IrCo4Ti in F-43m | MACE-MPA-0 (machine-learned potential) | E_form: -0.23 eV atom⁻¹
UGe2 (uranium digermanide) in Cmmm | DFT-HSE06 (remark: doubtful: it includes the strain energy of another functional's geometry) | E_form: -0.52 eV atom⁻¹; vs lab value: formation enthalpy = -0.302 eV/atom (298 K)
V5W3Pd4 in I4mm, I4mm order with 67% unlike pairs | DFT-r2SCAN | E_form: -0.09 eV atom⁻¹
MoZn2O5 in C2 | DFT-PBEsol | E_form: -1.62 eV atom⁻¹
C10H8BrSb3O2 in P21/m | r2SCAN+D3(BJ) | E_form: 0.18 eV atom⁻¹
AlGa2Mn6 in C2/m | DFT-PBEsol (remark: doubtful) | E_form: -0.05 eV atom⁻¹
RuMnV6 in P4/mmm | MS-PBEl (remark: doubtful: it includes the strain energy of another functional's geometry) | E_form: -0.24 eV atom⁻¹
Sn4S5Te3 in P3m1 | rev-vdW-DF2 | E_form: -0.30 eV atom⁻¹
BiAsSe3 in R3m | rVV10 | E_form: -0.22 eV atom⁻¹
Pb2Sn2Se3Te in Amm2 | rVV10 | E_form: -0.45 eV atom⁻¹
Ga5N2P2As in C222_1 | PET-OMat-S+D3(BJ) (machine-learned potential) | E_form: -0.28 eV atom⁻¹
CdCaBaP2 in Cmc2_1 | DFT-PBEsol | E_form: -0.97 eV atom⁻¹
Cd2GeSiAs4 in I-42m | MS0 (remark: doubtful: it includes the strain energy of another functional's geometry) | E_form: -0.03 eV atom⁻¹
Bi4As3Se in Pm | DFT-HSE06 | E_form: -0.04 eV atom⁻¹
TaNa3Se4 in I-42m | MACE-MPA-0 (machine-learned potential) | E_form: -0.98 eV atom⁻¹
GaB2N2P in P3m1 | PET-OMAD-S (machine-learned potential) | E_form: -0.41 eV atom⁻¹
Bi4Mg2Sr3 in C2/m | MACE-MPA-0 (machine-learned potential) | E_form: -0.69 eV atom⁻¹
AuAgLi8Br6 in Immm | DFT-PBEsol | E_form: -1.21 eV atom⁻¹
TiPtCo2Si2 in P-4m2 | rSCAN | E_form: -0.22 eV atom⁻¹
Au2LaSi2 in P4/nmm | DFT-HSE06 | E_form: -0.66 eV atom⁻¹
SnSc3 in Pm-3m | DFT (LDA) | E_form: -0.50 eV atom⁻¹
PbSnFe in Ima2, ferromagnetic configuration | BLYP (remark: doubtful: it includes the strain energy of another functional's geometry) | E_form: 0.33 eV atom⁻¹
Hf2FeIr in P4/mmm | DFT-PBEsol | E_form: -0.65 eV atom⁻¹
SnAl4Pt in P4/mmm | BEEF-vdW | E_form: -0.30 eV atom⁻¹
C2H4N2O2 in P2_1/c | MS1 (remark: doubtful: it includes the strain energy of another functional's geometry) | E_form: -0.42 eV atom⁻¹; vs lab value: formation enthalpy = -331 kJ/mol (from enthalpy of combustion)
SnNiAg in F-43m | WC | E_form: -0.03 eV atom⁻¹
Tl3ScC3 in P6_3/mmc | DFT-PBEsol | E_form: 1.03 eV atom⁻¹
TaGeW2Si2 in Amm2 | DFT-r2SCAN | E_form: 0.18 eV atom⁻¹
AlHf5 in P-62m | OFR2 | E_form: -0.12 eV atom⁻¹
Ru7Ge3Si in P-6m2 | DFT-r2SCAN | E_form: -0.02 eV atom⁻¹
Pt2NiCo2 in R3m | AM05 (remark: doubtful: it includes the strain energy of another functional's geometry) | E_form: 0.12 eV atom⁻¹
Co2PdPt2Mn in P4mm | DFT-PBEsol | E_form: -0.03 eV atom⁻¹